Computed values

crystal & symmetry & method & formation energy from the elements [eV atom⁻¹] & experimental value \\
\hline
HgCd₃TeS₃ & Cm & r2SCAN+rVV10 & -0.6 & - \\
LaAg₅In & Pnma & r2SCAN & -0.2 & - \\
Bi₁₅CuTi₁₅MoO₅₆ & P1 & r2SCAN & -2.4 & - \\
LiAlGeSiN4 & I-4 & r2SCAN & -1.1 & - \\
La₇BiO₁₂ & R3̄ & r2SCAN+rVV10 & -3.4 & - \\
La5NiBi3 & P-62m & r2SCAN & -0.9 & - \\
Hf₂ZrGeO₈ & I4̄2m & r2SCAN & -3.3 & - \\
Tl₄Cu₃CdF₁₂ & Im3̄ & r2SCAN & -2.0 & - \\
RhPO₄ & Pnma & r2SCAN & -1.7 & - \\
RbKNb₂O₆ & P4mm & r2SCAN & -2.7 & - \\
CsNi₃B₃ & Cmcm & r2SCAN & -0.1 & - \\
AgMnF₆ & P1̄ & HSE06 & -2.0 & - \\
Tm8Co3Pt21 & I4/mmm & r2SCAN & -1.0 & - \\
La₁₁LuRu₃₆Si₂₃C & Amm2 & r2SCAN & -0.7 & - \\
MoCoB & Pnma & r2SCAN & -0.4 & - \\
Y₂GaS & Cmcm & r2SCAN+rVV10 & -1.6 & - \\
CsSc₁₈As₁₂Te₉ & P6̄2m & r2SCAN & -1.5 & - \\
LiCuSi₂B₁₂ & Pc & r2SCAN & -0.1 & - \\
Zn₁₉Hf₂₀N₄₀ & Cm & r2SCAN & -1.1 & - \\
Sc₃Hg₂N₂ & R3̄m & r2SCAN & -1.4 & - \\
CoNiB & P4/mbm & r2SCAN & -0.2 & - \\
CdI2-type GeI₂ & - & HSE06 & -0.3 & formation enthalpy -77.83 kJ/mol, or -0.2689 eV/atom (powder, 298 K, solution calorimetry) \\
Zr3Ru4Bi & P4/mmm & r2SCAN+rVV10 & -0.5 & - \\
HfNi₄Zn & F4̄3m & r2SCAN & -0.4 & - \\
Ga₃AsS₃ & Cm & r2SCAN+rVV10 & -0.7 & - \\
Ta₃BC₂ & Cmcm & revTPSS & -0.8 & - \\
Mg7Fe2O9 & Fm-3m & r2SCAN+U & -2.7 & - \\
SrY2O4 & R3m & HSEsol & -3.4 & - \\
Rb2CuP & Cmcm & r2SCAN+rVV10 & -0.4 & - \\
Al4O3 & Pmc21 & r2SCAN+rVV10 & -2.3 & - \\
Na₂Ru₂O₇ & Ima2 & r2SCAN & -1.1 & - \\
Ti₂Al₂C & P3̄m1 & r2SCAN+rVV10 & -0.6 & - \\